MnGeTe₃ (#148) | r2SCAN | largest atomic moment: 4.18 μB | magnetisation: 0.31 T | size of the spin polarisation at Fermi level: 100 % | lead of parallel spins over the best other order: 37 meV per magnetic atom
Li2Mn2GaTe5 (Cc), (20-1) surface | r2SCAN | surface energy: 0.2 J/m²
Mn2Cu (Fmmm) | r2SCAN | volume: 13 Å³ per atom
La3YO6 (R-3) | derived from the RPA on the volume (on r2SCAN's orbitals) | density by the RPA: 5.72 g/cm³
Nb₅N₄ (#157) | r2SCAN | density: 8.22 g/cm³ | energy above competing phases: 65 meV/atom | cohesive energy: 6.88 eV/atom | states at Fermi level: 0.48 per eV per atom
Ag₅Au₃Si₂ (#63), ISPIN = 1 | r2SCAN | density: 10.88 g/cm³ | cohesive energy: 3.43 eV/atom | states at Fermi level: 0.194 per eV per atom
NiHf₂N₂ (#139) | r2SCAN | formation energy: -1.6 eV per atom
PtGa₂SiS₆ (#12) | r2SCAN+rVV10 | magnetic moment: 0.0 μB per atom
SiTeO₅ (#4) | r2SCAN+rVV10 | formation energy: -1.9 eV per atom
CoAs2 (Pa-3) | r2SCAN | volume: 16 Å³ per atom; vs measured: CoAs2 (P21/c): volume 15.42 Å³/atom (diffraction)
PdTe₇O₁₅ (#1) | HSE06+D3 | magnetic moment: 0.0 μB per atom
ZrGaSi₂ (#63) | r2SCAN | density: 5.15 g/cm³ | energy above competing phases: 34 meV/atom | cohesive energy: 4.93 eV/atom | states at Fermi level: 0.20 per eV per atom
Li₂AgSiO₄ (#15) | HSE06 | computed least direct gap: 2.10 eV
BiCuTiO4 (P3) | r2SCAN+rVV10 | volume: 13 Å³ per atom
Bi₂Se₃ (#14) | r2SCAN+D4 | formation energy: -0.4 eV per atom; vs measured: Bi2Se3 (R-3m): formation enthalpy -33.9 kcal/mol (298 K, vapour pressure)
AgZnAlO₃ (#8) | r2SCAN | magnetic moment: 0.0 μB per atom